Computed values

We ran r²SCAN on monoclinic ScZr₃N₄ (No. 12) and found that its bulk elastic modulus is 251 GPa.
When anti-K2NiF4-type Sr₄Sb₂O is calculated with r²SCAN+rVV10, the bulk elastic modulus is 47 GPa.
We ran r²SCAN on hexagonal YV₆Sn₆ (No. 191) and found that its bulk elastic modulus is 129 GPa.
When 2H-CuAlO2 (P63/mmc) is calculated with r²SCAN, the bulk elastic modulus is 188 GPa. As measured, CuAlO2 (R-3m) has a bulk modulus of 200 GPa (high-pressure X-ray diffraction).
We ran r²SCAN on tetragonal HfCuSi₂ (No. 129) and found that its bulk elastic modulus is 143 GPa.
We ran r²SCAN on orthorhombic Er₂FeCo₂ (No. 71) and found that its bulk elastic modulus is 100 GPa.
We ran r²SCAN on tetragonal GdCoRuGe₂ (No. 119) and found that its bulk elastic modulus is 139 GPa.
When monoclinic Ca₄MnO₅ (No. 12) is calculated with r²SCAN+U, the bulk elastic modulus is 123 GPa.
When monoclinic GdAsO₃ (No. 14) is calculated with r²SCAN, the bulk elastic modulus is 84 GPa.
When orthorhombic CaMnGeO₄ (No. 62) is calculated with r²SCAN+U, the bulk elastic modulus is 104 GPa.
We ran r²SCAN on ScMoSi (P-62m) and found that its bulk elastic modulus is 147 GPa.
We ran r²SCAN on hexagonal RbMo₃Se₃ (No. 176) and found that its bulk elastic modulus is 33 GPa.